First-principles data

Calculations on the Al(Si) defect (site 4 of 10) in rhombohedral Ge₂Si₅ (space group No. 160) (1 in 30) with PBEsol yield an a-axis length of 3.902 Å, a c of 66.78 Å, a doped-site bond distance d_avg, averaged over the 4 nearest neighbours of 2.439 Å and a ΔV/V (per-atom volumes) of 0.508 %. Experimentally, Sc2Si2O7 (C2/m) has a = 6.503, b = 8.498, c = 4.682 Å (structure refinement, on the paper's own axes) and a density of 3.39 g/cm³. With PBEsol, we obtain for thortveitite (Sc₂Si₂O₇) an a-axis length of 6.487 Å, a b-axis length of 8.505 Å, a c of 4.713 Å, a ρ of 3.378 g/cm^3, a mean nearest-neighbor separation of 1.721 Å and a ∠(a, c) of the conventional cell of 102.6 deg. Experiment gives ZrTe2 (P-3m1) a = 3.946, c = 6.624 Å (single crystal, single-crystal X-ray diffraction). With r²SCAN+D3(BJ), we obtain for 1T-ZrTe₂ (space group No. 164) an a-axis length of 3.985 Å and a c of 6.719 Å. Measurements on CsYHgSe3 (Cmcm) find a = 4.223, b = 15.839, c = 10.997 Å (153 K, diffraction, on the paper's own axes) and a density of 5.954 g/cm³ (orthorhombic, single crystal, 153 K, calculated from X-ray cell). With r2SCAN, we obtain for orthorhombic CsYHgSe₃ (space group No. 63) an a-axis length of 4.273 Å, a b-axis length of 16.15 Å, a c of 11.12 Å, a ρ of 5.706 g/cm^3, a mean nearest-neighbor separation of 2.855 Å and an average bond length from Se to its 3 closest atoms of 2.810 Å. With r2SCAN, we obtain for Si substituting for P in In4N3P (space group P-43m) (1 in 4) an a-axis length of 5.238 Å, a doped-site bond distance d_avg, averaged over the 4 nearest neighbours of 2.457 Å and a ΔV/V (per-atom volumes) of 0.704 %. Calculations on Cd6Se5Te (space group P1) with r2SCAN yield an a-axis length of 4.394 Å, a b-axis length of 7.168 Å and a c of 11.61 Å. With PBE, we obtain for the In(Pb) defect in rhombohedral SnPbSTe (space group No. 160) (1 in 7) an a-axis length of 4.383 Å, a c of 21.59 Å, a doped-site bond distance d_avg, averaged over the 3 nearest neighbours of 3.017 Å and a ΔV/V (per-atom volumes) of -2.437 %. With PBE, we obtain for the Sn(Nb) defect in triclinic TaNbO₅ (space group No. 1) (1 in 4) an a-axis length of 3.882 Å, a b-axis length of 3.914 Å, a c of 6.880 Å, a doped-site bond distance d_avg, averaged over the 6 nearest neighbours of 2.078 Å and a ΔV/V (per-atom volumes) of 0.738 %. Calculations on the Zn(Al) defect (site 1 of 3) in monoclinic LiCu₃Al₄O₈ (space group No. 5) (1 in 8) with PBEsol yield an a-axis length of 7.566 Å, a b-axis length of 7.492 Å, a c of 6.380 Å, a doped-site bond distance d_avg, averaged over the 4 nearest neighbours of 1.990 Å and a ΔV/V (per-atom volumes) of 0.358 %. With PBEsol, we obtain for the Nb(Zr) defect in cubic MnZrF₆ (1 in 4) an a-axis length of 8.191 Å, a doped-site bond distance d_avg, averaged over the 6 nearest neighbours of 1.984 Å and a ΔV/V (per-atom volumes) of -0.722 %. Calculations on monoclinic PtPdSi₂ (space group No. 11) with r2SCAN yield an a-axis length of 5.578 Å, a b-axis length of 3.570 Å, a c of 6.010 Å and a ∠(a, c) of the conventional cell of 90.18 deg. With PBE, we obtain for the B(N) defect (next to 3 Ti and 3 Zr) in rhombohedral ordered Zr₀.₅Ti₀.₅N (space group No. 166) (1 in 16) an a-axis length of 3.148 Å, a c of 30.72 Å, a doped-site bond distance d_avg, averaged over the 6 nearest neighbours of 2.238 Å and a ΔV/V (per-atom volumes) of 1.147 %. Calculations on orthorhombic Hf₂WTiO₈ (space group No. 65) with LDA yield an a-axis length of 6.637 Å, a b-axis length of 6.729 Å and a c of 6.131 Å. Calculations on the Cd(In) defect in rhombohedral InGa₂AlO₆ (space group No. 146) (1 in 4) with LDA yield an a-axis length of 5.031 Å, a c of 13.48 Å, a doped-site bond distance d_avg, averaged over the 6 nearest neighbours of 2.229 Å and a ΔV/V (per-atom volumes) of 0.321 %. In experiments on LuSF (R-3m), a = 3.975, c = 24.629 Å (diffraction). Calculations on LuSF (space group R-3m) with PBEsol yield an a-axis length of 3.890 Å and a c of 24.70 Å. With PBEsol, we obtain for orthorhombic SnGe₂SiO₈ (space group No. 35) an a-axis length of 6.241 Å, a b-axis length of 6.355 Å and a c of 5.858 Å. With r2SCAN, we obtain for the N(O) defect (3-fold site) in ferroelectric orthorhombic ZrO₂ (1 in 16) an a-axis length of 5.287 Å, a b-axis length of 5.084 Å, a c of 5.121 Å, a doped-site bond distance d_avg, averaged over the 3 nearest neighbours of 2.172 Å and a ΔV/V (per-atom volumes) of 0.694 %. With r²SCAN+D3(BJ), we obtain for trigonal ordered AlSe₀.₆₂₅S₀.₃₇₅ (space group No. 156) an a-axis length of 3.673 Å and a c of 32.46 Å. Calculations on cubic Co₃NiFe₄ (space group No. 229) with PBE yield an a-axis length of 5.691 Å. Calculations on Ga4Al2N3P3 (space group P3m1) with PBEsol yield an a-axis length of 3.500 Å and a c of 17.35 Å. Calculations on S substituting for N (next to 3 Al and 1 Ga) in Ga3AlN2P2 (space group P3m1) (1 in 8) with PBEsol yield an a-axis length of 3.548 Å, a c of 11.69 Å, a doped-site bond distance d_avg, averaged over the 4 nearest neighbours of 2.417 Å and a ΔV/V (per-atom volumes) of 4.306 %. Calculations on the Al(Sn) defect (site 1 of 9) in rhombohedral ordered Sn₀.₉Si₀.₁ (space group No. 160) (11.1% Al) with PBEsol yield an a-axis length of 4.470 Å, a c of 55.59 Å, a doped-site bond distance d_avg, averaged over the 4 nearest neighbours of 2.637 Å and a ΔV/V (per-atom volumes) of -3.682 %. Calculations on the Cr(Mo) defect in hexagonal ordered W₀.₅Mo₀.₅Se₂ (space group No. 187) (1 in 4) with PBE+D3(BJ) (remark: doubtful) yield an a-axis length of 3.267 Å, a c of 12.72 Å, a doped-site bond distance d_avg, averaged over the 6 nearest neighbours of 2.451 Å and a ΔV/V (per-atom volumes) of -0.859 %. With PBE, we obtain for the Mg(Ga) defect in GaSb (1 in 16) an a-axis length of 6.225 Å, a doped-site bond distance d_avg, averaged over the 4 nearest neighbours of 2.774 Å and a ΔV/V (per-atom volumes) of 0.678 %.